Simulation summary

Crystal & Space group & System & Theory & Remark & Result & expt. \\
\hline
lunar caustic (AgNO₃) & R3c, #161 & under uniaxial strain of -1% in the [0001] direction & PBEsol & - & unit cell dimension a 5.109 Å; c-axis lattice parameter 16.79 Å; density ρ 4.460 g cm⁻³; ⟨d_NN⟩ 1.491 Å; shortest N nearest-neighbour distance 1.263 Å; longest center-to-vertex distance in the N coordination polyhedron 1.263 Å & unstrained AgNO3 (Pbca): density = 4.35 g/cm³ (298 K); unstrained AgNO3 (R3c): a = 5.16, c = 16.58 Å (diffraction structure determination) \\
Ti & Im-3m & - & spline MEAM (force field) & - & volume per atom 17.5 Å3/atom & volume = 17.68 Å³/atom (298 K, diffraction) \\
Ir₃NiSi₄ & R3, #146 & - & MACE-MPA-0 (machine-learned potential) & - & formation energy from the elements -0.56 eV/atom & - \\
rock-salt mercury(II) telluride & Fm3̄m, #225 & - & PET-MAD-S 1.6 (machine-learned potential) & - & Voigt–Reuss–Hill shear modulus 18.88 GPa; VRH-averaged elastic modulus E 50.51 GPa; energy relative to wurtzite 148.6 meV atom⁻¹; VRH Poisson's ratio 0.338; polycrystalline P-wave velocity 2.837 km/s; v_t (polycrystal) 1.403 km/s & HgTe (F-43m): shear modulus = 14.7 GPa, Young's modulus = 39.4 GPa (290 K, Hill average from single-crystal stiffnesses), Poisson's ratio = 0.35 (290 K, Hill average from single-crystal stiffnesses), longitudinal speed of sound = 2.76 km/s (298 K) \\
CuPt-ordered In2PAs & R3m & - & r2SCAN & doubtful: it includes the strain energy of another functional's geometry & formation energy from the elements -0.39 eV/atom & - \\
Al₄PAs₂Sb & Pm, #6 & - & PET-OMAD-S (machine-learned potential) & without LO-TO splitting & highest optical phonon frequency at Γ 411 1/cm & - \\
wurtzite boron nitride & - & under uniaxial strain of -0.8% in the [112̄0] direction & PBE & - & elastic strain energy 1.116 meV atom⁻¹; σ_uniaxial (tensile > 0) -7.391 GPa & - \\
CeAlGe & I41md & -1.5% uniaxial strain along [100] & PBEsol & - & magnetic moment per atom 0.30 μ_B/atom & unstrained CeAlGe (I41md): saturation moment per atom = 0.4 μB (in a saturating field, along c, 1.8 K, vibrating-sample magnetometry at 140 kOe) \\
Li₄VF₈ & P2, #3 & - & PBE+U & - & calculated band gap on the k-point mesh, which may exceed the true gap (0 if below 0.1 eV) 2.14 eV & - \\
IrPd₃ & P6̄m2, #187 & - & LDA & - & electronic DOS g(E_F) 1.760 states/eV per atom & - \\
zircon thorium orthogermanate & - & - & r2SCAN & - & unit cell dimension a 7.259 Å; c-axis lattice parameter 6.555 Å; density ρ 7.090 g cm⁻³; ⟨d_NN⟩ 1.857 Å; shortest O nearest-neighbour distance 1.757 Å; longest center-to-vertex distance in the O coordination polyhedron 1.757 Å & a = 7.238, c = 6.53 Å (zircon (β), hydrothermally prepared), density = 7.08 g/cm³ (zircon (β), directly measured density) \\
Sc₂GaN₃ & P4/mmm, #123 & in the Sc₂AlN₃ lattice & PBEsol & - & Voigt–Reuss–Hill shear modulus 162.3 GPa; VRH-averaged elastic modulus E 397.4 GPa; single-crystal elastic constant C11 464.2 GPa; single-crystal elastic constant C12 104.2 GPa; single-crystal elastic constant C13 144.7 GPa; single-crystal elastic constant C33 445.4 GPa & - \\
Y₂CdS₄ thiospinel & - & pressure: 1.5 GPa & PBEsol & - & volume per atom 24.1 Å3/atom & - \\
SiGe & R3m, #160 & (0001) biaxial strain, ε_∥ = +1%, ε_⊥ = 0 & GW (G₀W₀@PBE) & - & calculated band gap 0.87 eV & Si0.5Ge0.5 (alloy, amorphous): optical gap = 1.43 eV (film, hydrogenated a-Si,Ge:H, about 50 at.% Ge, magnetron sputtered, Tauc plot) \\
W₂SeTe₃ & P6̄m2, #187 & P3m1 site ordering, fraction of unlike pairs = 15% & PBE+D3(BJ) & - & formation energy from the elements -0.17 eV/atom & - \\
Ag & R-3m & - & EAM (force field) & - & volume per atom 17.2 Å3/atom & Ag (Fm-3m): volume = 16.87 Å³/atom (diffraction) \\